DFT results

| Crystal | Symmetry | System | experiment | Method | Remark | Result |
|---|---|---|---|---|---|---|
| Mn$_3$Ta$_2$O$_8$ | I4$_1$/a, No. 88 | - | - | RPBE | in its own antiferromagnetic order | magnetization M 0.00 Bohr magnetons per atom |
| antifluorite Be$_2$B | - | - | volume = 8.49 Å³/atom (diffraction) | r2SCAN+D3 | - | volume 7.8 Å³/atom |
| hexagonal Laves phase ScOs$_2$ | - | - | - | PBE | - | ΔH$_f$ -0.38 eV/atom |
| InVO4 | Cmcm | - | - | rVV10 | - | isotropic modulus of rigidity 40.1 GPa; orientation-averaged Young's modulus 103 GPa; effective isotropic Poisson ratio 0.279; C11 192 GPa; C12 61.1 GPa; C13 68.9 GPa |
| tetragonal perovskite BaTiO$_3$ | - | - | formation enthalpy = -1659.8 kJ/mol (298 K) | PBEsol | - | ΔH$_f$ -3.22 eV/atom |
| LaPO$_4$ | P2$_1$/c, No. 14 | - | bulk modulus = 99 GPa (monazite) | r2SCAN, Reuss's bound at 300 K | - | bulk modulus 107 GPa |
| sellaite (MgF$_2$) | - | - | refractive index = 1.39 (at 633 nm), size of the birefringence = 0.012 (single crystal, green light, optically positive) | r2SCAN0 | of the electrons alone, at long wavelengths | refractive index n 1.37; birefringence 0.0116 |
| Ba | Im$\bar{3}$m, No. 229 | - | volume = 63.44 Å³/atom (300 K, diffraction) | rev-vdW-DF2 | - | volume 59.2 Å³/atom |
| hexagonal Pr$_2$O$_3$ | - | - | a = 3.86, c = 6.01 Å (D5_2 type) | PBE+D3 | - | lattice parameter along the a axis 3.889 Å; length of lattice vector c 6.078 Å |
| orthorhombic SiSe2 | Ibam | - | formation enthalpy = -180 kJ/mol, or -0.61 eV/atom (298 K, thermochemical tables) | revTPSS | it relaxed far from the starting structure | ΔH$_f$ -0.50 eV/atom |
| AgVO$_2$(IO$_3$)$_2$ | Pccn, No. 56 | - | - | PBE0 | - | volume 14.6 Å³/atom |
| Mn$_3$O$_4$ | I4$_1$/amd, No. 141 | - | saturation moment per atom = 0.264 μB (body-centred tetragonal) | revTPSS | in its own antiferromagnetic order | magnetization M 0.00 Bohr magnetons per atom |
| In$_6$S$_7$ | P2$_1$/m, No. 11 | - | volume = 22.86 Å³/atom (diffraction) | rev-vdW-DF2 | - | volume 23.3 Å³/atom |
| Nd2Zr2O7 | Fd-3m | - | volume = 13.86 Å³/atom (diffraction) | vdW-DF-cx | - | volume 13.8 Å³/atom |
| Magnéli phase Ti$_4$O$_7$ | - | - | cohesive energy = 6.5843 eV per atom (triclinic, 0 K) | r2SCAN+rVV10 | - | E$_{coh}$ 6.92 eV/atom |
| PbFeO(BO$_3$) | Pnma, No. 62 | - | - | PBE0 | - | isotropic modulus of rigidity 37.0 GPa; orientation-averaged Young's modulus 93.8 GPa; effective isotropic Poisson ratio 0.268; C11 57.8 GPa; C12 40.7 GPa; C13 60.9 GPa |
| Fe3Al | Fm-3m | - | saturation moment per atom = 1.3 μB | r2SCAN | - | magnetization M 1.86 Bohr magnetons per atom |
| RbAg$_2$SbS$_4$ | P3$_2$21, No. 154 | - | a = 6.63, c = 16.7 Å (crystal structure determination) | HSE06+D3 | - | lattice parameter along the a axis 6.567 Å; length of lattice vector c 16.440 Å |
| monazite-(Nd) (NdPO$_4$) | - | - | formation enthalpy = -1965 kJ/mol (monazite, powder, 298.15 K, high temperature drop solution calorimetry) | PBE | - | ΔH$_f$ -2.96 eV/atom |
| Pt2B | P63/mmc | - | - | r2SCAN+D3 | - | ΔH$_f$ -0.19 eV/atom |
| Na$_2$Ti$_2$Sb$_2$O | I4/mmm, No. 139 | - | - | HSE06 | - | ΔH$_f$ -1.20 eV/atom |
| Rb(H2SeO3)(HSeO3) | P212121 | on the r2SCAN structure | optical gap = 4.84 eV (single crystal, 293 K, optical absorption edge) | LC-ωPBE | - | computed minimum direct band gap 11.26 eV |
| hauerite (MnS$_2$) | - | - | bulk modulus = 76 GPa (hauerite, powder, isothermal, static compression) | revTPSS | - | bulk modulus 57 GPa |
| Cr$_2$AlC MAX phase | - | - | longitudinal speed of sound = 7550 m/s, or 7.55 km/s (211 MAX phase), transverse speed of sound = 4770 m/s (211 MAX phase), Debye temperature = 644 K (211 MAX phase, from elastic constants) | BEEF-vdW | - | longitudinal sound speed c$_l$ 8.09 km/s; speed of sound (shear) 4.97 km/s; Debye temperature 729 K |